Simulation summary

At the r²SCAN level, a 2D sheet of Sc2Se2Te (+2.4% biaxial strain in its plane) shows a theoretical bandgap energy of 1.7 eV.
At the PBEsol level, tetragonal Sr2PtTeO6 (#87) (remark: doubtful: the gap is so narrow that the bands may be inverted) shows a hole effective mass (harmonic mean over directions) of 0.053 m0.
At the SevenNet-0 (machine-learned potential) level, orthorhombic FeCoPtNi (#47) shows an enthalpy of formation of -0.1 eV/atom.
According to r²SCAN, tetragonal CaPd2As2 (#139) (-4.5% biaxial strain in the (001) plane) has a lowest optical-branch frequency at the BZ center (negative for an imaginary mode) of 48.59 cm^-1.
At the r²SCAN level, tetragonal B3P2As (#119) (-1% uniaxial strain along [100]) (remark: without LO-TO splitting) shows a highest phonon wavenumber at q = 0 (without LO–TO splitting) of 799 cm^-1.
According to LDA+U, Bi2FeAlO6 (R-3) (+2% biaxial strain in the (0001) plane, other dimensions held) has a hole effective mass (harmonic mean over directions) of 1.189 m0, a maximum spin magnetic moment on a single atom of 4.208 μB, a strain energy per atom of 11.29 meV atom⁻¹ and a mean biaxial stress (tension positive) of 7.617 GPa.
According to LDA, rhombohedral PbSiF6 (#148) has an a of 4.989 Å, a length of lattice vector c of 13.95 Å, a density ρ of 5.790 g/cm3, a mean NN distance of 1.780 Å, a shortest Pb nearest-neighbour distance of 2.463 Å and a longest Pb–neighbour distance in the first coordination sphere of 2.463 Å.
At the MACE-MPA-0 (machine-learned potential) level, rhombohedral Ag2FeNi3O8 (#166) shows an average volume per atom of 11 A^3/atom.
According to PET-MAD-S 1.6 (machine-learned potential), hexagonal Mg2Cu (#180) (-1% uniaxial strain along [1-100]) has an average volume per atom of 18 A^3/atom. In the lab, unstrained Mg2Cu (Fddd) shows a volume of 18.22 Å³/atom (diffraction).
At the PBEsol level, orthorhombic Ta3Ge5 (#47) shows a mean density of states in a window of roughly ±0.2 eV centred on E_F of 0.480 states/eV per atom.
According to PBE, orthorhombic InGaPAs (#25) (+1.5% biaxial strain in the (001) plane, other dimensions held) (remark: without LO-TO splitting) has a highest phonon wavenumber at q = 0 (without LO–TO splitting) of 294 cm^-1.
At the PBE level, SiGe7 (Pmm2) (+2.25% shear strain between [100] and [010]) (remark: without LO-TO splitting) shows a highest phonon wavenumber at q = 0 (without LO–TO splitting) of 372 cm^-1.
At the PBEsol level, trigonal Ga3P2Sb (#156) shows a c33 of 147.5 GPa, a c44 of 36.66 GPa, a Voigt-Reuss-Hill Poisson ratio ν_VRH of 0.253, a Vickers hardness predicted by an empirical model of 6.200 GPa, a speed of sound (longitudinal, polycrystalline) of 5.098 km/s and an isotropic aggregate V_S of 2.931 km/s.
According to rSCAN, trigonal HfPt2Se6 (#164) (+1% uniaxial strain along [1-100]) has a mean density of states in a window of roughly ±0.2 eV centred on E_F of 0.104 states/eV per atom.
At the PBEsol level, rhombohedral LiPF6 (#148) (+1% biaxial strain in the (0001) plane) (remark: doubtful) shows a hole effective mass (harmonic mean over directions) of 9.335 m0.
At the HSE06@PBE level, In2AlGaSe6 (Cm) shows a theoretical minimum vertical band gap of 1.355 eV.
At the PBEsol level, tetragonal CrN (#139) (-3% biaxial strain in the (001) plane) shows a net magnetic moment μ of 0.0 μB/atom.
At the r2SCAN+D4 level, trigonal InGaSSe (#156) (+3.6% biaxial strain in the (0001) plane) shows a lowest optical-branch frequency at the BZ center (negative for an imaginary mode) of 20.16 cm^-1.
At the PBE+D3(BJ) level, WS2 (P63/mmc) (+0.5% biaxial strain in the (0001) plane) (remark: without LO-TO splitting) shows a highest phonon wavenumber at q = 0 (without LO–TO splitting) of 436 cm^-1. In the lab, WS2 (P63/mmc) shows a highest zone-centre phonon of 438 cm⁻¹ (at 300 K, by infrared reflectance, on a pressed pellet).
At the PBE+D3 level, CdHgTe2 (P-4m2) shows a B_0 of 51 GPa.
At the MACE-MPA-0+D3(BJ) (machine-learned potential) level, orthorhombic WMoSe4 (#59) (-0.5% uniaxial strain along [010]) shows an average volume per atom of 21 A^3/atom.
At the PBEsol level, cubic FePt (#221) (remark: not the ground state) shows a density ρ of 15.26 g/cm3, a mean NN distance of 2.608 Å, an a of 3.011 Å and a Pt-site bond length averaged over the 8 nearest neighbours of 2.608 Å. In experiments on FePt (P4/mmm), the density is 15.5 g/cm³ (equiatomic permanent-magnet alloy).
At the PET-OMat-S (machine-learned potential) level, rhombohedral InGaN2 (#166) (on the lattice of InAlN2) (remark: without LO-TO splitting) shows a highest phonon wavenumber at q = 0 (without LO–TO splitting) of 585 cm^-1.
At the HSE06 level, CdCl2-type NiCl2 (#166) shows a theoretical bandgap energy of 4.0 eV. Measurements on NiCl2 (R-3m) find a band gap of 4.7 eV (single crystal, 100 K, photoconductivity).
At the LDA level, delta2-MoN (-2% uniaxial strain along [1-100]) shows an a of 2.782 Å, a length of lattice vector c of 5.638 Å, a density ρ of 9.543 g/cm3, a mean NN distance of 2.142 Å, a shortest N nearest-neighbour distance of 2.142 Å and a longest N–neighbour distance in the first coordination sphere of 2.146 Å. When unstrained MoN (phase not stated) is measured, the density is 9180 kg/m³.
At the MACE-MPA-0 (machine-learned potential) level, delta-NbN (on the lattice of ZrN) shows a speed of sound (longitudinal, polycrystalline) of 5.394 km/s, an isotropic aggregate V_S of 2.407 km/s and a Debye temperature (elastic) of 350.8 K. Measurements on unstrained NbN (Fm-3m) find a Debye temperature of 363 K (calorimetric, heat capacity). Measurements on unstrained NbN (hexagonal epsilon-NbN, P63/mmc) find a longitudinal speed of sound of 8.77 km/s (ceramic, 300 K, ultrasonic interferometry) and a transverse speed of sound of 4.91 km/s (ceramic, 300 K, ultrasonic interferometry).
According to rev-vdW-DF2, MnBi2S4 (R-3m) has a maximum spin magnetic moment on a single atom of 4.267 μB.
At the r²SCAN level, orthorhombic Pd2InP (#31) shows an enthalpy of formation of -0.5 eV/atom.
According to LAK, cubic NaNdZr2O6 (#225) (at 20 GPa) has an average volume per atom of 13 A^3/atom.
According to r²SCAN, Mg3CdO4 (Pm-3m) (-1% biaxial strain in the (111) plane) has a theoretical minimum vertical band gap of 3.957 eV.
According to r²SCAN, monoclinic Sr3Si2P4 (#15) (remark: without LO-TO splitting) has a highest phonon wavenumber at q = 0 (without LO–TO splitting) of 498 cm^-1.
According to r²SCAN, monoclinic HfWO5 (#5) (+3.6% biaxial strain in the (100) plane) (remark: doubtful) has a hole effective mass (harmonic mean over directions) of 3.226 m0.